{"compound": "YLuNbAsO8", "space_group": "I-4m2", "method": "r2SCAN", "density [g/cm³]": 5.701, "mean distance to the nearest neighbour [Å]": 1.851, "lattice constant a [Å]": 7.118, "lattice constant c [Å]": 6.434, "mean distance from the Nb site to its 4 nearest neighbours [Å]": 1.837}
{"compound": "SbScF6", "space_group": "R-3", "method": "r2SCAN", "density [g/cm³]": 3.445, "mean distance to the nearest neighbour [Å]": 2.044, "lattice constant a [Å]": 5.642, "lattice constant c [Å]": 14.72, "mean distance from the Sc site to its 6 nearest neighbours [Å]": 2.021}
{"compound": "kesterite Li2CuPS4", "method": "HSE06", "density [g/cm³]": 2.612, "mean distance to the nearest neighbour [Å]": 2.187, "lattice constant a [Å]": 5.516, "lattice constant c [Å]": 9.890, "mean distance from Li to its 4 nearest neighbours [Å]": 2.455}
{"compound": "ZnTaVO6", "space_group": "P1", "method": "PBEsol", "density [g/cm³]": 5.100, "mean distance to the nearest neighbour [Å]": 1.793, "lattice constant a [Å]": 3.738, "lattice constant b [Å]": 5.317, "lattice constant c [Å]": 6.834, "mean distance from V to its 2 nearest neighbours [Å]": 1.645}
{"compound": "RbZnSb", "space_group": "P-6m2", "method": "r2SCAN", "density [g/cm³]": 4.464, "mean distance to the nearest neighbour [Å]": 3.036, "lattice constant a [Å]": 4.543, "lattice constant c [Å]": 5.674, "mean distance from the Sb site to its 3 nearest neighbours [Å]": 2.623}
{"compound": "AlGa3Te4", "space_group": "Pm-3m", "method": "r2SCAN", "density [g/cm³]": 6.192, "mean distance to the nearest neighbour [Å]": 2.925, "lattice constant a [Å]": 5.850, "mean distance from Ga to its 6 nearest neighbours [Å]": 2.925, "mean distance from Al to its 6 nearest neighbours [Å]": 2.925}
{"compound": "AgAlSe2", "space_group": "P-4m2", "experiment": "AgAlSe2 (chalcopyrite, I-42d): density 5.07 g/cm³ (X-ray)", "method": "r2SCAN", "density [g/cm³]": 4.943, "mean distance to the nearest neighbour [Å]": 2.473, "lattice constant a [Å]": 3.940, "lattice constant c [Å]": 6.335, "shortest distance from Ag to another atom [Å]": 2.650}
{"compound": "VTiSiGe3", "space_group": "C2", "method": "r2SCAN", "density [g/cm³]": 6.524, "mean distance to the nearest neighbour [Å]": 2.560, "lattice constant a [Å]": 4.853, "lattice constant b [Å]": 8.409, "lattice constant c [Å]": 4.936, "β of the conventional cell [°]": 119.4}
{"compound": "BaCu2Te2", "space_group": "I4/mmm", "method": "HSE06", "density [g/cm³]": 6.624, "mean distance to the nearest neighbour [Å]": 2.862, "lattice constant a [Å]": 4.292, "lattice constant c [Å]": 14.14, "mean distance from the Cu site to its 8 nearest neighbours [Å]": 2.856}
{"compound": "ZnIn2O2Se2", "space_group": "C2", "method": "HSE06", "density [g/cm³]": 5.287, "mean distance to the nearest neighbour [Å]": 2.175, "lattice constant a [Å]": 7.241, "lattice constant b [Å]": 10.41, "lattice constant c [Å]": 5.410, "β of the conventional cell [°]": 131.7}
{"compound": "AuCuGa2Te4", "space_group": "I-42m", "method": "r2SCAN", "density [g/cm³]": 6.585, "mean distance to the nearest neighbour [Å]": 2.604, "lattice constant a [Å]": 6.109, "lattice constant c [Å]": 12.30, "mean distance from the Ga site to its 4 nearest neighbours [Å]": 2.671}
{"compound": "SnSi5P6", "space_group": "Cm", "method": "r2SCAN+rVV10", "density [g/cm³]": 2.865, "mean distance to the nearest neighbour [Å]": 2.285, "lattice constant a [Å]": 6.202, "lattice constant b [Å]": 10.74, "lattice constant c [Å]": 8.016, "β of the conventional cell [°]": 104.9}
{"compound": "Ta2Nb3HfC6", "space_group": "P3m1", "method": "r2SCAN", "density [g/cm³]": 10.83, "mean distance to the nearest neighbour [Å]": 2.242, "lattice constant a [Å]": 3.182, "lattice constant c [Å]": 15.59, "mean distance from the Hf site to its 6 nearest neighbours [Å]": 2.290}
{"compound": "A15 Nb3In", "system": "(110)-plane biaxial strain: -1%", "method": "r2SCAN", "density [g/cm³]": 8.743, "mean distance to the nearest neighbour [Å]": 2.716, "shortest distance from Nb to its first shell of neighbours [Å]": 2.628, "longest distance from Nb to its first shell of neighbours [Å]": 3.344, "strain normal to the (110) plane [%]": 1.913}
{"compound": "AlPSiS", "space_group": "P3m1", "method": "r2SCAN+D3(BJ)", "density [g/cm³]": 2.321, "mean distance to the nearest neighbour [Å]": 2.280, "lattice constant a [Å]": 3.544, "lattice constant c [Å]": 7.769, "mean distance from the P site to its 3 nearest neighbours [Å]": 2.274}
{"compound": "SrAl", "space_group": "I4/mmm", "experiment": "SrAl (phase not stated): density 2.782 g/cm³ (X-ray density)", "method": "r2SCAN", "density [g/cm³]": 3.119, "mean distance to the nearest neighbour [Å]": 3.099, "lattice constant a [Å]": 7.359, "lattice constant c [Å]": 9.014, "mean distance from the Sr site to its first shell of neighbours [Å]": 3.583}
{"compound": "Cs2KTl3I6", "space_group": "Cm", "method": "r2SCAN", "density [g/cm³]": 4.765, "mean distance to the nearest neighbour [Å]": 3.539, "lattice constant a [Å]": 8.793, "lattice constant b [Å]": 15.16, "lattice constant c [Å]": 9.268, "β of the conventional cell [°]": 108.7}
{"compound": "Na2AgTlBr5Cl", "space_group": "P1", "method": "r2SCAN", "density [g/cm³]": 4.569, "mean distance to the nearest neighbour [Å]": 2.764, "lattice constant a [Å]": 7.172, "lattice constant b [Å]": 7.204, "lattice constant c [Å]": 7.614, "mean distance from Cl to its 4 nearest neighbours [Å]": 2.788}
{"compound": "YFe2Si2", "space_group": "I4/mmm", "experiment": "a = 3.91, c = 9.92 Å (powder)", "method": "PBEsol", "density [g/cm³]": 5.891, "mean distance to the nearest neighbour [Å]": 2.402, "lattice constant a [Å]": 3.914, "lattice constant c [Å]": 9.447, "mean distance from the Y site to its 18 nearest neighbours [Å]": 3.100}
{"compound": "KRbCu2ZrTe4", "space_group": "P2", "method": "HSE06", "density [g/cm³]": 4.904, "mean distance to the nearest neighbour [Å]": 2.932, "lattice constant a [Å]": 6.255, "lattice constant b [Å]": 6.253, "lattice constant c [Å]": 8.003, "β of the conventional cell [°]": 112.6}
{"compound": "NbAl5", "space_group": "Cm", "method": "r2SCAN", "density [g/cm³]": 3.892, "mean distance to the nearest neighbour [Å]": 2.766, "lattice constant a [Å]": 10.28, "lattice constant b [Å]": 2.949, "lattice constant c [Å]": 6.619, "β of the conventional cell [°]": 104.4}
{"compound": "ScNbO4", "space_group": "I41/a", "method": "HSE06", "density [g/cm³]": 5.126, "mean distance to the nearest neighbour [Å]": 1.920, "lattice constant a [Å]": 4.991, "lattice constant c [Å]": 10.50, "mean distance from the Sc site to its 8 nearest neighbours [Å]": 2.229}
{"compound": "HfNbV4", "space_group": "F-43m", "method": "r2SCAN", "density [g/cm³]": 8.452, "mean distance to the nearest neighbour [Å]": 2.688, "lattice constant a [Å]": 7.201, "mean distance from the Hf site to its 16 nearest neighbours [Å]": 3.018}
{"compound": "Sr2Si3Al", "space_group": "P-6m2", "method": "r2SCAN", "density [g/cm³]": 3.315, "mean distance to the nearest neighbour [Å]": 2.722, "lattice constant a [Å]": 4.204, "lattice constant c [Å]": 9.379, "mean distance from the Si site to its 3 nearest neighbours [Å]": 2.427}
{"compound": "ScZrSi2Sb2", "space_group": "P4mm", "method": "r2SCAN", "density [g/cm³]": 5.877, "mean distance to the nearest neighbour [Å]": 2.813, "lattice constant a [Å]": 3.730, "lattice constant c [Å]": 8.852, "mean distance from the Sb site to its 9 nearest neighbours [Å]": 3.115}
{"compound": "Cd7S5SeTe", "space_group": "R3m", "method": "PBEsol", "density [g/cm³]": 6.512, "mean distance to the nearest neighbour [Å]": 2.726, "lattice constant a [Å]": 3.885, "lattice constant c [Å]": 67.51, "mean distance from the Cd site to its first shell of neighbours [Å]": 2.741}
{"compound": "MgZrIrCo", "space_group": "F-43m", "system": "+3% biaxial strain in the (110) plane", "method": "r2SCAN", "density [g/cm³]": 9.495, "mean distance to the nearest neighbour [Å]": 2.700, "shortest distance from Zr to its first shell of neighbours [Å]": 2.697, "longest distance from Zr to its first shell of neighbours [Å]": 2.808, "strain normal to the (110) plane [%]": -2.322}
{"compound": "Nd3BaN", "space_group": "Pm-3m", "method": "PBEsol", "density [g/cm³]": 7.601, "mean distance to the nearest neighbour [Å]": 2.726, "lattice constant a [Å]": 5.034, "mean distance from the Ba site to its 12 nearest neighbours [Å]": 3.560}
{"compound": "Ag2Al2S2TeSe", "space_group": "P1", "method": "r2SCAN", "density [g/cm³]": 4.635, "mean distance to the nearest neighbour [Å]": 2.399, "lattice constant a [Å]": 5.902, "lattice constant b [Å]": 6.042, "lattice constant c [Å]": 6.756, "mean distance from the Ag site to its 4 nearest neighbours [Å]": 2.661}
{"compound": "RbGeP", "space_group": "R3m", "method": "r2SCAN", "density [g/cm³]": 3.886, "mean distance to the nearest neighbour [Å]": 2.771, "lattice constant a [Å]": 3.771, "lattice constant c [Å]": 19.68, "mean distance from the Rb site to its 7 nearest neighbours [Å]": 3.520}
{"compound": "K2TeCl4I2", "space_group": "I4/m", "method": "r2SCAN", "density [g/cm³]": 3.175, "mean distance to the nearest neighbour [Å]": 2.804, "lattice constant a [Å]": 7.634, "lattice constant c [Å]": 10.79, "mean distance from the K site to its 12 nearest neighbours [Å]": 3.860}
{"compound": "HfTiSe4", "space_group": "P2_1", "method": "r2SCAN", "density [g/cm³]": 6.758, "mean distance to the nearest neighbour [Å]": 2.582, "lattice constant a [Å]": 6.307, "lattice constant b [Å]": 6.510, "lattice constant c [Å]": 6.569, "β of the conventional cell [°]": 98.92}